First-principles data

- simple cubic antimony: PET-OMat-S (machine-learned potential) volume 29.6 Å³ per atom [experiment: volume = 31.55 Å³/atom (diffraction)]
- TiNiSi2 in P4/mmm, -0.75% biaxial strain in the (010) plane: DFT (PBE) density of states within about 0.2 eV of the Fermi level 0.473 states/eV per atom, mean Fermi velocity 4.227 10⁵ m/s
- PtSnSe in P213: mBJ computed smallest direct gap 0.826 eV
- RbKMn4As4 in Cmmm, #65: DFT (PBE) lattice constant a 5.645 Å, lattice constant b 14.41 Å, lattice constant c 5.644 Å
- TiBi2S6 in Fdd2, #43: DFT (PBEsol) energy of formation -0.39 eV per atom
- antiperovskite Co3ZnN: DFT (PBE) net moment 0.58 μB per atom
- PbSi7C8 in P3m1, #156, at 16 GPa: MACE-MPA-0+D3(BJ) (machine-learned potential) volume 10.5 Å³ per atom
- rock-salt cadmium oxide: DFT (PBE) (remark: without LO-TO splitting) top optical phonon 235 cm⁻¹ [experiment: highest zone-centre phonon = 262 cm⁻¹ (rocksalt, infrared measurements)]
- Ca3SbN in Pm-3m, #221, -2% strain applied along the [110] axis: DFT (PBEsol) density 3.890 g/cm³, mean distance to the nearest neighbour 2.576 Å, shortest distance from N to its first shell of neighbours 2.382 Å, longest distance from N to its first shell of neighbours 2.409 Å, mean transverse strain 0.349 %
- K2Na2Mn3O6 in P-1: PBE+U lattice constant a 4.643 Å, lattice constant b 6.173 Å, lattice constant c 8.384 Å
- SbNb2VO10 in Pm, #6: r2SCAN meta-GGA volume 13.1 Å³ per atom
- Ga2AlP2Sb in Imm2, #44: PET-MAD-S 1.6 (machine-learned potential) energy of formation -0.40 eV per atom